Calculated properties

r2SCAN+rVV10 predicts that Y6Si2BiTe3 (C2/m) has an elastic stiffness constant C44 of 66.0 GPa, an elastic stiffness constant C55 of 36.8 GPa, an elastic stiffness constant C66 of 32.5 GPa, an elastic stiffness constant C15 of 13.9 GPa, an elastic stiffness constant C25 of -7.1 GPa and an elastic stiffness constant C35 of -5.2 GPa.
r2SCAN+rVV10 predicts that Ag2PdBr4 (Cmce) has an n-type DOS effective mass of 3.1 m_e, an effective density of states for electrons at T = 300 K of 1.4e+20 per cm³, a gap to the next-higher conduction band of 0.00 eV, an effective hole mass of 0.78 m_e, a m*_DOS,h of 1.0 m_e and a NV (300 K) of 2.7e+19 per cm³.
r2SCAN meta-GGA gives Sc8Sn2Te (C2/m) a largest magnetic moment from the spin density integrated over an atomic sphere of 0.19 μ_B.
r2SCAN meta-GGA gives HfZrN2 (P63/mmc) a resistivity × MFP, worst axis of 112 ×10⁻¹⁶ Ω m².
r2SCAN meta-GGA gives GdRuB2 (Pnma) a D(EF) of 0.57 per eV per atom.
r2SCAN meta-GGA gives MoFe4Cu (F-43m) an average net Bader charge per Mo atom of 0.50 e, an average net Bader charge per Fe atom of -0.10 e and an average net Bader charge per Cu atom of -0.12 e.
As measured, LaSe2 (P21/c) has a band gap of 1.06 eV (film, optical transmission). HSE06 hybrid DFT gives LaSe2 (P4bm) a calculated energy band gap of 0.71 eV.
r2SCAN+U gives Li3Sr2MoO6 (C2/m) a formation energy from the elements of -2.42 eV per atom.
r2SCAN meta-GGA gives Sc3RhPtGa3Ge (P-6) a scandium 3d density of states at the Fermi energy per eV per scandium atom of 0.55, a rhodium 4d density of states at the Fermi energy per eV per rhodium atom of 0.28, a platinum 5d density of states at the Fermi energy per eV per platinum atom of 0.13, a gallium 4s density of states at the Fermi energy per eV per gallium atom of 0.027, a gallium 4p density of states at the Fermi energy per eV per gallium atom of 0.34 and a germanium 4s density of states at the Fermi energy per eV per germanium atom of 0.008.
r2SCAN meta-GGA gives Rb2SiP4O13 (P-1) an effective mass of holes in the a direction of 6.3 m_e.
r2SCAN shifted to the HSE06 gap predicts that YbBeF4 (P21/c) has a direct-transition absorption onset at α = 1 × 10⁴ cm⁻¹ of 3.50 eV, a calculated offset of the absorption onset above the band gap of 0.33 eV, a direct-transition absorption onset at α = 10 × 10⁴ cm⁻¹ of 5.67 eV, an optical absorption coefficient for vertical transitions at a wavelength of 589 nm of 0.00 per μm and an ideal PCE at 0.5 μm absorber thickness (direct transitions only) of 1.3 %.
r2SCAN meta-GGA gives EuScIn6 (P4/mmm) an unscreened plasma frequency of 4.29 eV, a vF,rms of 5.85 ×10⁵ m/s, a λ × ρ0 of 17.3 ×10⁻¹⁶ Ω m², a minimum plasma frequency of 4.28 eV, a largest principal value of ωp of 4.31 eV and a resistivity–mean free path product along the best axis of 17.1 ×10⁻¹⁶ Ω m².
r2SCAN meta-GGA predicts that Y2Ni2Si (Immm) has an elastic stiffness constant C44 of 30.8 GPa, an elastic stiffness constant C55 of 23.0 GPa and an elastic stiffness constant C66 of 69.8 GPa.
r2SCAN meta-GGA gives Ba3Ca3Cr2N8 (P212121) an average net Bader charge per Ba atom of 1.41 e, an average net Bader charge per Ca atom of 1.49 e, an average net Bader charge per Cr atom of 1.74 e and an average net Bader charge per N atom of -1.52 e.
r2SCAN meta-GGA predicts that AgPdSnSe4 (Imma) has a R(450 nm) of 33 %, a R(550 nm) of 34 %, a R(633 nm) of 36 % and a R(650 nm) of 37 %.
r2SCAN meta-GGA gives Rh2FeAl (Fm-3m) an average net Bader charge per Rh atom of -1.35 e, an average net Bader charge per Fe atom of 0.73 e and an average net Bader charge per Al atom of 1.98 e.